DFT results

Ta₃Nb₃C₂B₄ (space group P3̄m1)
functional: r2SCAN meta-GGA
density: 10.41 g/cm³
mean nearest-neighbor separation: 2.273 Å
lattice constant a: 3.219 Å
cell parameter along the c axis: 15.80 Å
mean distance between the boron site and the 6 closest atoms: 2.287 Å

YScN₂ (space group C2/m), -0.8% uniaxial strain parallel to [100]
functional: PW91
volume: 13.1 Å³ per atom

BaSrZr₂O₆ (space group I4̄2m)
functional: DFT (PBEsol)
lattice constant a: 5.812 Å
cell parameter along the c axis: 8.364 Å
density: 5.918 g/cm³
mean nearest-neighbor separation: 2.209 Å

Zn₂SeTe (space group P3m1), [112̄0], [11̄00] shear strain component = +3%
functional: PET-OMAD-S (machine-learned potential)
remark: without LO-TO splitting
highest-frequency Γ mode without LO–TO splitting: 210 cm^-1

TiMoCN (space group P3m1), +1% uniaxial strain parallel to [11̄00]
functional: AM05
volume: 10.1 Å³ per atom

RuW₂NbO₈ (space group Cmmm), +3% uniaxial strain parallel to [001]
functional: PET-OMAD-S (machine-learned potential)
strain energy per atom: 7.631 meV atom⁻¹
uniaxial normal stress (compression negative): 7.012 GPa

Ag₂PdSn (space group Pm), +2% (001) biaxial strain, out-of-plane dimension fixed
functional: PBE+SOC
electronic density of states near the Fermi level (within about 0.2 eV): 0.409 states/eV per atom

2H-SnS2 (space group P-3m1), +2.4% biaxial strain in the (0001) plane
functional: PBE+D3(BJ)
volume: 23.0 Å³ per atom

O3-potassium chromium disulfide, biaxially strained by -2.4% in the (0001) plane
functional: DFT-LDA
calculated energy gap: 0.72 eV

D019 MgCd₃ (space group P6₃/mmc)
functional: DFT (PBEsol)
lowest optical-branch frequency at the BZ center (negative for an imaginary mode): 69.07 cm^-1

wurtzite CdTe (space group P63mc)
functional: DFT (PBE)
θD from elastic constants: 154.8 K
experimental value: CdTe (cubic, F-43m): Debye temperature = 160 K

FeNi₂Cu (space group R3m)
functional: MACE-MPA-0 (machine-learned potential)
formation energy per atom: 0.04 eV/atom

dilithium metasilicate (space group Cmc2₁)
functional: DFT-LDA
hole conductivity effective mass (directional harmonic mean): 2.335 mₑ

niobium monophosphide (space group P6₃/mmc)
functional: WC
volume: 19.0 Å³ per atom

CuCdZn₂O₄ (space group P3m1)
functional: DFT (PBE)
density: 5.786 g/cm³
mean nearest-neighbor separation: 2.023 Å
lattice constant a: 3.344 Å
cell parameter along the c axis: 10.99 Å
mean distance between the copper site and the 4 closest atoms: 2.004 Å

CsSnI2Br perovskite (space group P4/mmm), +2% uniaxial strain along [100]
functional: DFT (PBEsol)
remark: doubtful
strain energy per atom: 2.209 meV atom⁻¹

Ba₂ZrPbO₆ (space group Fm3̄m), biaxially strained by -1% in the (111) plane
functional: DFT (PBEsol)
calculated smallest direct gap: 2.504 eV

BiF3 (space group Pnma), -1% biaxial strain in the (001) plane
functional: DFT (PBEsol)
volume: 13.2 Å³ per atom
experimental value: unstrained BiF3 (Fm-3m): volume = 12.09 Å³/atom (295 K, diffraction)

ilmenite-type ZnSnO3 (space group R-3)
functional: SevenNet-l3i5 (machine-learned potential)
relative energy E_rel (reference: R32 structure): -9.67 meV atom⁻¹

TiTaN (space group Cmmm), [100], [001] shear strain component = +1.8%
functional: MACE-MPA-0 (machine-learned potential)
strain energy per atom: 1.598 meV atom⁻¹
shearing stress: 2.187 GPa

dialuminum triselenide (space group R3)
functional: GLLB-SC
remark: doubtful
hole conductivity effective mass (directional harmonic mean): 1.367 mₑ

cooperite (platinous sulfide), [110], [001] shear strain component = +1.8%
functional: DFT-LDA
calculated energy gap: 0.38 eV
experimental value: unstrained PtS (P42/mmc): optical gap = 1.4 eV (at an unstated temperature, by diffuse reflectance)

SnGeSSe₃ (space group P3m1), +1% uniaxial strain parallel to [11̄00]
functional: r²SCAN+D3(BJ)
lattice constant a: 3.694 Å
cell parameter along the c axis: 12.19 Å
density: 5.340 g/cm³
mean nearest-neighbor separation: 2.591 Å
minimum first-shell distance around Sn: 2.576 Å
first-shell Sn bond distance (max.): 2.677 Å

BaBi₂Mn₂O₈ (space group R3̄)
functional: PBE+U
lattice constant a: 5.123 Å
cell parameter along the c axis: 31.17 Å

ZrAlB4 (space group Pmmm), +1% biaxial strain in the (001) plane
functional: DFT (PBE)
lattice constant a: 3.143 Å
length of lattice vector b: 3.458 Å
cell parameter along the c axis: 5.299 Å
density: 4.655 g/cm³
mean nearest-neighbor separation: 1.995 Å
minimum first-shell distance around Zr: 2.488 Å

Nb₃Ta₃PtAl (space group R3), biaxially strained by +2.25% in the (0001) plane
functional: DFT (PBE)
electronic density of states near the Fermi level (within about 0.2 eV): 1.331 states/eV per atom

layered lithium niobite, biaxially strained by -0.5% in the (0001) plane
functional: HSE06@PBE
calculated smallest direct gap: 2.417 eV

In₃ScO₆ (space group R3), keeping the In₃AlO₆ lattice
functional: RPBE
calculated smallest direct gap: 2.675 eV

α-germanium
functional: HSE06 hybrid DFT
calculated smallest direct gap: 0.349 eV

GaSBr (space group Pmmn)
functional: r2SCAN meta-GGA
calculated smallest direct gap: 1.766 eV

Ba₃S₂Se (space group P6̄m2)
functional: PET-MAD-S 1.6 (machine-learned potential)
bulk modulus B0: 42 GPa

Zn₆PAs₃ (space group R3̄m)
functional: r2SCAN meta-GGA
electronic DOS g(EF): 0.136 states/eV per atom